Calculations on CaFe2Si4O12 (C2, #5) with r2SCAN+U yield a formation energy from the elements of -2.80 eV atom⁻¹.
With r2SCAN meta-GGA, we obtain for potassium strontium vanadate (Pnma, #62) a net spin moment of 0.00 μB/atom.
With r2SCAN+U, we obtain for AgZn7Ni8O16 (R-3m, #166) a theoretical density of 6.98 g cm⁻³, an energy relative to the most stable decomposition products of 84 meV per atom and a D(E_F) of 0.06 per eV per atom.
With r2SCAN+U+rVV10, we obtain for Cu2ZnO4 (I41/amd) a modulus of elasticity in shear of 40 GPa and a modulus of elasticity of 107 GPa.
With r2SCAN+U, we obtain for La2ZnNiO6 (P21/c, #14) a theoretical density of 7.18 g cm⁻³ and an energy relative to the most stable decomposition products of 2 meV per atom.
With r2SCAN+rVV10, we obtain for a neutral Te vacancy in La2InTe (R-3m) a net magnetic moment of the vacancy supercell relative to the pristine supercell of 0.00 Bohr magnetons.
Calculations on a (2 1 1)-oriented VTc surface (Pm-3m, #221) with r2SCAN meta-GGA yield a surface formation energy of 3.36 J/m^2.
Calculations on D024 TiNi3 with r2SCAN meta-GGA yield a theoretical density of 8.18 g cm⁻³, an energy relative to the most stable decomposition products of -98 meV per atom, a cohesion energy of 5.11 eV atom⁻¹ and a D(E_F) of 0.17 per eV per atom.
Calculations on UOs2Si2 (I4/mmm) with DFT (PBEsol) yield a net spin moment of 0.00 μB/atom.
With r2SCAN meta-GGA, we obtain for Pu2Ir3Ga (R-3m, #166) a calculated band gap of 0.00 eV.
With r2SCAN meta-GGA, we obtain for a (1 1 1)-oriented BaIn6Sn surface (P4/mmm, #123) a surface formation energy of 0.50 J/m^2.
With r2SCAN, against HSE06's band edges, we obtain for C on O's site in Cd3BeO4 (Pmn21) a depth ΔE of the deepest defect level from the closer of E_c and E_v of 0.60 eV.
With r2SCAN meta-GGA, we obtain for Gd3WO6(BO3) (P63, #173) (remark: the magnetic order is undecided) a largest local moment of 6.86 Bohr magnetons, a volume magnetization μ_0M of 0.48 T and a FM stabilisation energy against the most favourable competing order of 0.0 meV per magnetic atom. In the lab, Gd3WO6(BO3) (P63) shows an ordered moment of 7 μB (for Gd, 0.4 K, SQUID magnetometry).
Calculations on ordered NaIn0.5Al0.5S2 (I-4, #82) with HSE06+D3 yield a calculated band gap of 3.89 eV.
With DD-r2SCANH with spin-orbit coupling, we obtain for Cs2Cd2Te2S (C2/m) a calculated band gap of 2.97 eV.
With r2SCAN meta-GGA, we obtain for a (2 -1 0)-oriented Fe2Co13 surface (P-1, #2) a surface formation energy of 2.43 J/m^2.
With r2SCAN meta-GGA, we obtain for rock salt quicklime (spin-unpolarized) a volume per atom of 13.8 Å³ per atom. When CaO (Fm-3m) is measured, the volume is 13.95 Å³/atom (298 K, diffraction).
With DFT (PBEsol), we obtain for a (1 2 3)-oriented Co5Ga6 surface (Immm, #71) (spin-unpolarized) a surface formation energy of 1.68 J/m^2.
Calculations on Zr2CoP (P21/m, #11) with r2SCAN meta-GGA yield a largest local moment of 0.85 Bohr magnetons, a volume magnetization μ_0M of 0.00 T, a modulus of the electron spin polarization P(E_F) of 0.00 % and a FM stabilisation energy against the most favourable competing order of -13 meV per magnetic atom.
With HSE06 hybrid DFT, we obtain for Cu8Ga7RuO16 (P1) a calculated band gap of 0.95 eV.
With r2SCAN+rVV10, we obtain for Fe3Ni2N (P4132, #213) a volume per atom of 10.1 Å³ per atom.
Calculations on the (121) surface of Bi3PtO7 (C2221) with r2SCAN+rVV10 yield a surface formation energy of 0.84 J/m^2.
Calculations on La7InNb24O72 (P1, #1) (spin-unpolarized) with r2SCAN meta-GGA yield a volume per atom of 13.9 Å³ per atom.
Calculations on Zn8AlO5(BO3)2(OH)3 (C2, #5) with r2SCANh yield a calculated band gap of 3.89 eV.
With r2SCAN meta-GGA, we obtain for Cl in an interstitial position in Ca2Pd9As3 (C2/c, #15) a binding energy of a single interstitial Cl atom of 0.00 eV, an effective volume of one added chlorine atom of 34.0 Å^3 and a Δμ_tot of the cell upon incorporation of a single Cl atom of 0.00 Bohr magnetons.
With RPBE, we obtain for a (1 1 0)-oriented Mn3Co4Ga surface (Im-3m, #229) a ΔE_ads of undissociated N2 at the RPBE level of -0.40 eV.
With HSE06+D3, we obtain for arsenic selenide (R-3m, #166) a calculated minimum direct energy gap of 0.59 eV, a calculated energy gap including spin-orbit interaction of 0.50 eV, a theoretical density of 5.94 g cm⁻³ and an energy relative to the most stable decomposition products of 21 meV per atom. When As2Se3 (amorphous) is measured, the optical gap is 1.8 eV (approximate) and the density is 4.56 g/cm³. When As2Se3 (phase not stated) is measured, the smallest direct gap is 2.2 eV (single crystal, optical absorption and photoconduction).
With HSE06 hybrid DFT, we obtain for ordered Ba0.125Ca0.875Ge2O5 (C2, #5) a net spin moment of 0.00 μB/atom.
With r2SCAN meta-GGA, we obtain for Sr4AuCd3 (Pmm2, #25) a modulus of elasticity in shear of 10 GPa and a modulus of elasticity of 27 GPa.
With r2SCAN+rVV10, we obtain for a (1 0 0)-oriented cubic double perovskite Ba2YbTaO6 surface a surface formation energy of 1.35 J/m^2.
Calculations on a (1 1 0)-oriented Fe3GaAl2 surface (Pmmm, #47) with r2SCAN meta-GGA (remark: on (110), next to Al and Fe) yield a DFT-r2SCAN reaction barrier for N2 dissociation from the adsorbed molecular precursor of 1.35 eV, a r2SCAN activation energy for N2 dissociation from the gas phase of 1.19 eV, an adsorption energy ΔE_ads of N2 dissociated into neighboring fragments, calculated with r2SCAN of -0.77 eV and a r2SCAN TS energy for N2 dissociation relative to the gas-phase molecule and clean surface of 1.194 eV.
Calculations on Ga8AsP7 (F-43m) with HSE06 hybrid DFT yield a volume per atom of 20.7 Å³ per atom.